{"formula": "La2Sc3In2N7", "sg": "R3m", "xc": "DFT (r2SCAN)", "m_e* [mₑ]": 0.49}
{"formula": "HgGa4As4S", "sg": "R3m", "xc": "MACE-MPA-0 (machine-learned potential)", "remark": "without LO-TO splitting", "highest-frequency Γ mode without LO–TO splitting [1/cm]": 310}
{"formula": "CsYTe2", "sg": "R3m", "xc": "hybrid DFT (HSE06)", "calculated minimum direct band gap [eV]": 2.574}
{"formula": "BaSrCu2", "sg": "P4/mmm", "case": "on the lattice of BaSrZn2", "xc": "hybrid DFT (HSE06)", "average DOS within approximately ±0.2 eV of the Fermi level [states/eV per atom]": 0.669, "mean Fermi speed [10⁵ m/s]": 4.681}
{"formula": "Cd₂SnSiP₄", "sg": "I-4", "xc": "DFT-PBEsol", "bulk elastic modulus [GPa]": 73}
{"formula": "FeRuGa₆", "sg": "Pmn2₁", "xc": "r2SCAN+rVV10", "ΔH_f [eV per atom]": -0.24}
{"formula": "TaAgGa2", "sg": "P4/mmm", "xc": "MACE-MPA-0 (machine-learned potential)", "lowest ω_opt(Γ) (< 0 if imaginary) [1/cm]": 90.46}
{"formula": "WC-type MoN", "sg": "P-6m2", "xc": "DFT-PBEsol", "average DOS within approximately ±0.4 eV of the Fermi level [states/eV per atom]": 0.537, "G_Hill [GPa]": 184.7, "E_VRH [GPa]": 476.5, "stiffness matrix element C11 [GPa]": 650.5, "stiffness matrix element C12 [GPa]": 192.4, "stiffness matrix element C13 [GPa]": 241.1, "lab value": "MoN (P63mc): shear modulus = 190 GPa (ultrasonic sound velocities)"}